Calculated properties

Ag2Pb3 (P-3m1) by DFT (PBE) => density 10.01 g/cm³, average nearest-neighbor distance 3.072 Å, a 4.987 Å, unit cell dimension c 6.448 Å, average distance from the Pb site to its first coordination shell 3.316 Å
In2ScYN4 (R-3m, #166), R-3m configuration, 33% heteroatomic pairs by DFT (PBEsol) => density 6.886 g/cm³, average nearest-neighbor distance 2.314 Å, a 3.314 Å, unit cell dimension c 63.80 Å
Nb3Hf3CN5 (P4mm, #99) by DFT (PBEsol) => density 11.21 g/cm³, average nearest-neighbor distance 2.196 Å, a 3.151 Å, unit cell dimension c 13.38 Å, mean bond length between the Hf site and its 6 nearest neighbours 2.227 Å
Sn6Mn6Hf (P6/mmm, #191) by DFT (PBEsol) => density 9.396 g/cm³, average nearest-neighbor distance 2.699 Å, a 5.315 Å, unit cell dimension c 8.817 Å, mean bond length between the Hf site and its 20 nearest neighbours 3.272 Å; vs measured: a = 5.449, c = 8.977 Å (300 K, neutron powder diffraction)
Ti4C2Ge (R3m, #160) by rev-vdW-DF2 => density 4.627 g/cm³, average nearest-neighbor distance 2.221 Å, a 3.182 Å, unit cell dimension c 35.37 Å, average distance from the Ti site to its first coordination shell 2.260 Å
CuAl5 (R-3c) by DFT (PBEsol) => density 3.570 g/cm³, average nearest-neighbor distance 2.780 Å, a 4.846 Å, unit cell dimension c 27.24 Å, mean bond length between the Cu site and its 12 nearest neighbours 2.789 Å
PbSi2CGe2 (P3m1, #156) by DFT (PBE) => density 6.150 g/cm³, average nearest-neighbor distance 2.300 Å, a 3.252 Å, unit cell dimension c 12.40 Å, mean bond length between the Pb site and its 10 nearest neighbours 3.261 Å
LiYOTe (P3m1, #156) by DFT (PBE) => density 4.617 g/cm³, average nearest-neighbor distance 2.187 Å, a 4.055 Å, unit cell dimension c 6.047 Å, average distance from the Li site to its first coordination shell 1.931 Å